| formula | space group | case | experiment | functional | remark | result |
|---|---|---|---|---|---|---|
| hexagonal NaCdC12 | P6/mmm | - | - | DFT (r2SCAN) | - | computed bandgap 0.0 eV |
| monoclinic LaLuTa2O8 | C2 | -1.2% (100) biaxial strain | - | MACE-MPA-0 (machine-learned potential) | - | total energy per atom referenced to zero strain 2.978 meV atom⁻¹; mean in-plane stress σ∥ (positive = tensile) -3.153 GPa |
| BaPbHf2O6 | P4/mmm | - | - | MS2 | doubtful | harmonic average of the effective mass of holes over crystal directions 1.520 m0 |
| hexagonal CuCo | P-6m2 | - | - | DFT (PBEsol) | - | magnetic moment 0.8 μ_B/atom |
| rhombohedral YGaAl2O6 | R32 | - | - | DFT (PBE) | - | V/N 10 Å³/atom |
| ZrSn3S8 | - | 2D sheet | - | DFT (PBEsol) | - | effective mass of electrons 0.35 m0 |
| tetragonal InGaY2N4 | P-42m | - | - | WC | - | ΔEf -0.8 eV atom⁻¹ |
| AgCrS2 | R3m | -4.5% biaxial strain in the (0001) plane | - | revTPSS | - | magnetic moment 0.8 μ_B/atom |
| tetragonal SrAl4 | I4/mmm | -1.5% (110) biaxial strain | - | DFT (PBEsol) | - | (110) out-of-plane strain 1.018 % |
| cubic Ta4GeC3 | P-43m | - | - | MACE-MPA-0 (machine-learned potential) | - | V/N 16 Å³/atom |
| GeS2 | P63/mmc | - | GeS2 (I-42d): volume = 22.88 Å³/atom (diffraction) | DFT (LDA) | - | V/N 17 Å³/atom |
| Ge2V2Te5 | P-3m1 | - | - | HSEsol | - | magnetic moment 0.5 μ_B/atom |
| Ga2YB3N6 | P3m1 | - | - | DFT (PBE) | - | effective mass of electrons 1.89 m0 |
| Hf2V | P-6m2 | - | - | PW91 | - | V/N 20 Å³/atom |
| tetragonal Ba2TiSnO6 | P4/mmm | ε = +2% along [001], all other strain components zero | - | DFT (PBEsol) | - | effective mass of electrons 0.39 m0 |
| rhombohedral In2SbBi | R3m | +1.6% (0001) biaxial strain | - | DFT (PBEsol) | - | computed bandgap 0.0 eV |